Simulation summary

Cs2ZrF6 (P63mc) by r²SCAN -> optical dielectric constant calculated with r2SCAN 2.18
zinc telluride (P6₄22) by r²SCAN -> optical dielectric constant calculated with r2SCAN 10.86; vs experiment: ZnTe (F-43m): electronic permittivity 7.28
NaCaGaN2 (P2/m) by r²SCAN -> optical dielectric constant calculated with r2SCAN 5.85
NaSiBO4 (Pca21) by r²SCAN -> optical dielectric constant calculated with r2SCAN 2.47
TiSiP₂N₆ (C2/c) by r²SCAN -> optical dielectric constant calculated with r2SCAN 7.11
LiAuCl2 (P42/mcm) by r²SCAN -> optical dielectric constant calculated with r2SCAN 3.13
Be₄In₃Al₅S₁₆ (P1) by r²SCAN -> optical dielectric constant calculated with r2SCAN 4.91
BeGeN₂ (Pna2₁) by r²SCAN -> optical dielectric constant calculated with r2SCAN 4.93
Rb₂Ac₂SeS₃ (Pm) by r²SCAN -> optical dielectric constant calculated with r2SCAN 4.18
KCaSb (Pnma) by r²SCAN -> optical dielectric constant calculated with r2SCAN 6.01
BaMgSiO4 (P63) by r²SCAN -> optical dielectric constant calculated with r2SCAN 2.80
BaSb2O6 (P63/mcm) by r²SCAN -> optical dielectric constant calculated with r2SCAN 3.24
cubic BaF2 (Fm-3m) by r²SCAN -> optical dielectric constant calculated with r2SCAN 2.28; vs experiment: electronic permittivity 2.15 (fluorite, 298 K)
K3BeH5 (Pnma) by r²SCAN -> optical dielectric constant calculated with r2SCAN 2.58
BaPbTiO₄ (P2₁) by r²SCAN -> optical dielectric constant calculated with r2SCAN 4.18
β-NaLiSO4 (P31c) by r²SCAN -> optical dielectric constant calculated with r2SCAN 2.25
BaAlF5 (P212121) by r²SCAN -> optical dielectric constant calculated with r2SCAN 2.17
Cu₃PSeS₃ (P2₁) by r²SCAN -> optical dielectric constant calculated with r2SCAN 9.30
K3SbS4 (I-43m) by r²SCAN -> optical dielectric constant calculated with r2SCAN 3.70
Cu₃ScS₃ (R3̄) by r²SCAN -> optical dielectric constant calculated with r2SCAN 10.55
LiZnP (F-43m) by r²SCAN -> optical dielectric constant calculated with r2SCAN 8.77
Na₃Sc₂V₃O₁₂ (Ia3̄d) by r²SCAN -> optical dielectric constant calculated with r2SCAN 3.78
ZrS3 (P21/m) by r²SCAN -> optical dielectric constant calculated with r2SCAN 6.83
BaSc₂ZrSe₆ (R3̄) by r²SCAN -> optical dielectric constant calculated with r2SCAN 6.50